Calculated properties

ZnCdGa$_{4}$O$_{8}$ (F$\bar{4}$3m, cubic) | MACE-MPA-0 (machine-learned potential) | compression modulus: 158 GPa
rock-salt lanthanum nitride (Fm$\bar{3}$m, cubic) | PET-MAD-S 1.6 (machine-learned potential) | compression modulus: 136 GPa [observed: bulk modulus 135 GPa (rocksalt (B1), powder, 300 K, high-pressure XRD)]